Computed values

1. trigonal Ni3Co4Fe3 (space group No. 156): HSE06 magnetic moment 1.9 μB per atom
2. hexagonal NiSr2Si3 (space group No. 189), on the lattice of Ba2NiSi3: PBEsol DOS near EF (about ±0.4 eV) 0.353 states/eV per atom
3. monoclinic HgPb2O2Cl2 (space group No. 12), +2.4% biaxial strain in the (010) plane: HSE06+BSE median of the energy distribution of optical transitions 5.781 eV
4. monoclinic Cu7Pt5 (space group No. 8): vdW-DF3-opt2 DOS near EF (about ±0.4 eV) 0.620 states/eV per atom
5. tetragonal ZnNi9Sb2 (space group No. 123): PBEsol+DMFT largest long-lived d-shell local moment in the paramagnetic state 0.277 μ_B, maximum equal-time d-shell moment 1.007 μ_B, QP mass enhancement 1.759
6. rhombohedral GaAuSr2 (space group No. 160): PET-OMat-S (machine-learned potential) bulk modulus 14 GPa
7. tetragonal PdNiZrSi2 (space group No. 119): r2SCAN average volume per atom 15 Å^3/atom
8. Zn4SiGe3O12 (space group Cm), +3% biaxial strain in the (010) plane: evGW0@r2SCAN calculated smallest direct gap 6.076 eV
9. CuCN (space group P6mm): SCAN+rVV10 hole effective mass (harmonic mean over directions) 2.056 m_e
10. orthorhombic ordered CrSeCl0.5I0.5 (space group No. 25): PBEsol+DMFT calculated energy gap 0.6 eV
11. tetragonal Co8WNb (space group No. 83): WC magnetic moment 0.9 μB per atom
12. monoclinic SnZnCu2S4 (space group No. 5): HSE06 calculated energy gap 1.4 eV
13. monoclinic ordered SnS0.8Se1.2 (space group No. 12): r2SCAN0 calculated energy gap 2.4 eV [expt.: SnS0.8Se1.2 (alloy, P-3m1): optical gap = 1.53 eV (300 K, piezoreflectance)]
14. Sn2Ge3Se3Te2 (space group R-3m): r2SCAN lattice constant a 4.187 Å, c lattice constant 51.26 Å, mass density 6.064 g/cm^3, mean nearest-neighbour distance 2.937 Å
15. hexagonal Sc3As2Bi (space group No. 194): r2SCAN E_f -1.4 eV per atom
16. hexagonal Sn2Y (space group No. 191): SCAN calculated energy gap 0.0 eV
17. orthorhombic ordered Hg0.5Mg0.5Se0.5Te0.5 (space group No. 31): PBEsol hole effective mass (harmonic mean over directions) 0.398 m_e
18. MgMoN2 (space group P63/mmc): PBE0@PBE calculated smallest direct gap 2.997 eV
19. tetragonal Ni8MoV (space group No. 83), +1.6% uniaxial strain along [100], other dimensions held: HSE06 DOS near EF (about ±0.2 eV) 0.570 states/eV per atom, strain energy per atom 2.677 meV atom⁻¹, longitudinal stress in uniaxial tension (+) or compression (−) 4.965 GPa
20. orthorhombic IrTa (space group No. 62): HSE06 (remark: doubtful: it relaxed to a cell whose proportions differ from the given one's by over 8%) DOS near EF (about ±0.2 eV) 0.191 states/eV per atom
21. HfNbS4 (space group C2/m): rev-vdW-DF2 average volume per atom 20 Å^3/atom
22. tetragonal TiSiP (space group No. 129): OFR2 DOS near EF (about ±0.2 eV) 0.351 states/eV per atom
23. tetragonal InRu4Zr5 (space group No. 123): mBEEF average volume per atom 18 Å^3/atom
24. monoclinic Nb6Si2BC (space group No. 12): r2SCAN average volume per atom 15 Å^3/atom
25. ZrTa2W8 (space group C2/m): SOGGA11 (remark: doubtful: it includes the strain energy of another functional's geometry) E_f 0.0 eV per atom
26. orthorhombic CaLiCl3 (space group No. 36), +3.38% shear strain between [001] and [010]: PET-MAD-S 1.6+D3(BJ) (machine-learned potential) strain energy per atom 1.142 meV atom⁻¹, stress in shear 0.500 GPa
27. triclinic Zr4N4AtI3 (space group No. 2): r2SCAN+D3(BJ) mass density 5.700 g/cm^3, mean nearest-neighbour distance 2.425 Å, lattice constant a 7.516 Å, cell length b 8.208 Å, c lattice constant 10.40 Å
28. orthorhombic Fe5Pt6Co (space group No. 65), at 10 GPa: SevenNet-0 (machine-learned potential) average volume per atom 13 Å^3/atom
29. tetragonal AuLiSr2O4 (space group No. 123): MS-PBEl E_f -1.9 eV per atom
30. orthorhombic TaScO4 (space group No. 65): PBEsol aggregate shear-wave velocity VS 3.748 km/s, elastic-constant Debye temperature TD 546.8 K
31. Y6FeO12 (space group R-3): MACE-MPA-0 (machine-learned potential) wavenumber of the lowest-lying optical phonon at the Brillouin zone centre (negative if imaginary) 112.2 cm^-1
32. W2CrMn (space group Fm-3m): PBEsol+SOC DOS near EF (about ±0.2 eV) 0.889 states/eV per atom